First-principles data

formula & symmetry & functional & remark & result & measured \\
\hline
m-ZrLi$_2$O$_3$ & - & r²SCAN+D3 & - & cell parameter a 5.302 Å; length of lattice vector b 9.010 Å; c lattice constant 5.351 Å; unit cell parameter beta 111.36 ° & a = 5.422, b = 9.022, c = 5.419 Å (neutron powder diffraction, on the paper's own axes) \\
NaCl-type BaSe & - & vdW-DF-cx & - & cell parameter a 6.565 Å & a = 6.6 Å \\
orthorhombic perovskite OsNaO$_3$ & - & LAK & - & cell parameter a 5.411 Å; length of lattice vector b 7.596 Å; c lattice constant 5.336 Å & a = 5.338, b = 5.383, c = 7.582 Å (orthorhombic perovskite, single crystal, Pbnm setting, single-crystal XRD, on the paper's own axes) \\
SrSeO$_4$ & P2$_1$/c & revTPSS & - & cell parameter a 6.892 Å; length of lattice vector b 7.409 Å; c lattice constant 8.700 Å; unit cell parameter beta 126.69 ° & b = 7.34 Å (single crystal, single-crystal X-ray diffraction, on the paper's own axes) \\
Sn$_2$K$_2$S$_5$ & C2/c & r²SCAN+D4 & - & cell parameter a 11.075 Å; length of lattice vector b 7.744 Å; c lattice constant 11.639 Å; unit cell parameter beta 108.22 ° & - \\
antifluorite Na$_2$Te & - & PBE0 & - & cell parameter a 7.279 Å & a = 7.31 Å (fluorite, X-ray diffraction) \\
Lu$_2$O$_3$ & Ia$\bar{3}$ & r2SCAN meta-GGA & - & cell parameter a 10.358 Å & a = 10.37 Å (cubic) \\
Ni$_2$B & I4/mcm & revPBE & - & cell parameter a 5.000 Å; c lattice constant 4.292 Å & a = 4.99, c = 4.244 Å (CuAl2 type) \\
B2 IrY & Pm$\bar{3}$m & LAK & - & cell parameter a 3.475 Å & a = 3.4 Å \\
CdCl$_2$ & R$\bar{3}$m & GGA-PBEsol & - & cell parameter a 3.820 Å; c lattice constant 18.748 Å & a = 3.854, c = 17.46 Å (hexagonal) \\
ZrSe$_3$ & P2$_1$/m & MS2 & - & cell parameter a 5.410 Å; length of lattice vector b 3.762 Å; c lattice constant 9.800 Å; unit cell parameter beta 97.59 ° & a = 5.415, b = 3.753 Å (monoclinic quasi-1D ZrSe3, 300 K, powder XRD, on the paper's own axes) \\
PbVO$_5$SeF & Pbca & RPBE & it relaxed far from the starting structure & cell parameter a 8.548 Å; length of lattice vector b 14.271 Å; c lattice constant 10.331 Å & a = 8.147, b = 13.026, c = 9.812 Å (293 K, diffraction, on the paper's own axes) \\
D022 Ni$_3$V & - & RPBE & - & cell parameter a 3.560 Å; c lattice constant 7.272 Å & a = 3.54, c = 7.22 Å (D0_22) \\
Hg$_3$Cs$_2$S$_4$ & Ibam & HSE06 hybrid DFT & - & cell parameter a 6.393 Å; length of lattice vector b 11.710 Å; c lattice constant 14.592 Å & a = 6.278, b = 11.601, c = 14.431 Å (293 K, diffraction, on the paper's own axes) \\
α-ThSi2-type LaSi$_2$ & - & revTPSS & - & cell parameter a 4.282 Å; c lattice constant 13.859 Å & a = 4.272, c = 13.72 Å (ThSi2 type) \\
smithsonite (ZnCO3) & R-3c & AM05 & - & cell parameter a 4.663 Å; c lattice constant 15.000 Å & a = 4.653, c = 15.025 Å (calcite type (smithsonite), 299 K, X-ray diffraction) \\